compound  space group  system  theory  result  observed
orthorhombic Cu2GeSe3  Imm2  +0.5% biaxial strain in the (010) plane  LDA  theoretical band gap 0.00 eV  unstrained Cu2GeSe3 (Imm2): band gap = 0.78 eV
SnSTe  C2/m  -1.6% biaxial strain in the (100) plane  rVV10  N(E) within ~0.2 eV of EF 0.262 states/eV per atom; E_strain 3.586 meV/atom; mean in-plane normal stress in the tension-positive convention -1.370 GPa  -
ordered PtI1.25Br0.75  P1  -  r²SCAN  cell volume per atom 32.9 Å³ per atom  -
ScInAl2N4  P-4m2  at 7.5 GPa  DD-r2SCANH  theoretical band gap 3.75 eV  -